Calculated properties

At the HSE03 level, a sheet of GeSSe shows an ionisation energy of 6.18 eV.
According to DFT (PBEsol), Sc₂Cu₂S₃Se in C2, No. 5 (at 1.5 GPa) has a CBM effective mass of 0.89 mₑ.
At the DFT (PBE) level, ordered Sn₀.₅Ge₀.₅N in Ima2, No. 46 (+3% equibiaxial strain in (010)) shows an orientationally averaged effective hole mass (harmonic average) of 0.683 mₑ, an energy relative to the unstrained structure of 16.88 meV atom⁻¹ and a mean in-plane stress σ∥ (positive = tensile) of 6.164 GPa.
According to r2SCAN meta-GGA, Pt₃Co₅Ni₂ in P3m1, No. 156 has a net magnetic moment μ of 1.16 Bohr magnetons per atom.
According to PBE+D3(BJ), W4S3Se5 in Cm (+3% uniaxial strain along [010], other dimensions held) has a theoretical direct band gap of 1.302 eV.
At the SevenNet-l3i5+D3(BJ) (machine-learned potential) level, Al2ScInN4 in P2/m (+0.8% uniaxial strain along [001]) shows an energy relative to the unstrained structure of 0.687 meV atom⁻¹ and a uniaxial stress (tension positive) of 2.733 GPa.
According to DFT (PBE), Cd2Zn6SeS5Te2 in Cmm2 (-1% biaxial strain in the (001) plane) has a theoretical energy gap of 0.80 eV.
According to DFT (PBEsol), a free-standing 2D crystal of titanium diselenide has a density of states within about 0.2 eV of the Fermi energy of 0.309 states/eV per atom.
According to DFT (PBEsol), ordered GeS₀.₄Se₀.₆ in Immm, No. 71 (at 2 GPa) has a first-shell S bond distance (max.) of 2.713 Å and a volumetric strain of -2.709 %.
According to DFT (PBE), InAlO₃ in R-3c, No. 167 (+2% equibiaxial strain in (0001)) has an energy relative to the unstrained structure of 11.14 meV atom⁻¹ and a mean in-plane stress σ∥ (positive = tensile) of 8.737 GPa.
At the rev-vdW-DF2 level, manganese phosphorus trisulfide in C2/m, No. 12 (+1.5% equibiaxial strain in (001)) shows a net magnetic moment μ of 0.00 Bohr magnetons per atom.
According to DFT-LDA, Zr2Ti3N5 in R-3m has a cell length a of 3.058 Å, a unit cell dimension c of 37.37 Å, a D_calc of 6.518 g/cm^3, an average distance from each atom to its closest neighbor of 2.140 Å, a shortest center-to-vertex distance in the Ti coordination polyhedron of 2.118 Å and a first-shell Ti bond distance (max.) of 2.119 Å.
According to DFT (PBE), AlGaYN₃ in P2₁, No. 4 (uniaxially strained by +2.4% along [010]) has a first-shell N bond distance (max.) of 2.017 Å and an avg. transverse strain εT of -0.646 %.
According to SevenNet-l3i5 (machine-learned potential), W6AlSi in Pm-3 has a formation energy from the elements of -0.01 eV/atom.
At the r2SCAN meta-GGA level, Ni₃CoGe₂Si₂ in P4mm, No. 99 (remark: doubtful: it includes the strain energy of another functional's geometry) shows a formation energy from the elements of -0.22 eV/atom.
At the DFT-LDA level, ZnCr₆GeC₂ in P4/mmm, No. 123 shows an elastic stiffness coefficient c33 of 521.8 GPa and an elastic stiffness coefficient c44 of 66.04 GPa.
According to DFT-LDA, Hf3TiSe8 in Cmmm has a volume per atom of 21.6 A^3/atom.
According to DFT (PBE), WMoO6 in Amm2 (at 6 GPa) has a volume per atom of 13.9 A^3/atom.
According to PBE+SOC, GeBi2Se2Te2 in I-4m2 (remark: doubtful: it includes the strain energy of another functional's geometry) has a formation energy from the elements of -0.09 eV/atom.
According to PET-MAD-S 1.6 (machine-learned potential), WHfN₂ in P-6m2, No. 187 (uniaxially strained by -1.6% along [0001]) has a volume per atom of 10.5 A^3/atom.
Experiment gives SiO2 (P42/mnm) an optical gap of 8.75 eV (single crystal, 290 K, optical absorption threshold). According to GW (G0W0 from PBE), fluorite-type silicon dioxide has a theoretical direct band gap of 3.521 eV.
In the lab, BaO2 (I4/mmm) at ambient pressure shows a volume of 16.33 Å³/atom (diffraction). According to DFT (PBE), barium peroxide in Pnma, No. 62 (at 3 GPa) has a volume per atom of 16.4 A^3/atom.
According to MACE-MPA-0 (machine-learned potential), TaPb₂InO₆ in P4/mmm, No. 123 (at 12 GPa) has a volume per atom of 13.4 A^3/atom.
According to DFT (PBE), OsTl₂Cl₃Br₃ in Fmm2, No. 42 has a density of states within about 0.2 eV of the Fermi energy of 0.492 states/eV per atom, a spin polarisation of the electronic states near the Fermi level of -98.85 % and a largest atomic spin magnetic moment of 1.064 μB.